magnesium diselenite (space group C2/c), [001] axis strained uniaxially by -2.4% | PBEsol | volume per atom 13 A^3/atom
Hf2O6Zr (space group C222) | PBEsol | volume per atom 25 A^3/atom
Na2SiBrI5 (space group I4mm) | MACE-MPA-0 (machine-learned potential) | volume per atom 41 A^3/atom
AgAuBr2O8 (space group R3m), at 3 GPa | MACE-MPA-0+D3(BJ) (machine-learned potential) | volume per atom 17 A^3/atom
Ge2SeSnTe2 (space group P3m1) | r2SCAN | volume per atom 28 A^3/atom
Mn6N2PtRu (space group P4/mmm), -1% equibiaxial strain in (110) | PBE (remark: doubtful) | volume per atom 12 A^3/atom
CdZnO2 (space group R3m) | LDA | volume per atom 13 A^3/atom
CaCdSn2 (space group Amm2) | PBE | volume per atom 29 A^3/atom
AlInN2 (space group P3m1) | rSCAN | volume per atom 13 A^3/atom
alpha-quartz SiO2 (space group P3221), -2.4% biaxial strain in the (0001) plane | PBEsol | volume per atom 12 A^3/atom [experiment: unstrained SiO2 (P3221): volume = 13.03 Å³/atom (diffraction)]
InGaAlSb3 (space group P3m1), +3.6% uniaxial strain along [11-20] | MACE-MPA-0 (machine-learned potential) | volume per atom 32 A^3/atom
fluorite-type strontium chloride (space group Fm-3m) | SevenNet-0 (machine-learned potential) | volume per atom 29 A^3/atom [experiment: volume = 28.30 Å³/atom (diffraction)]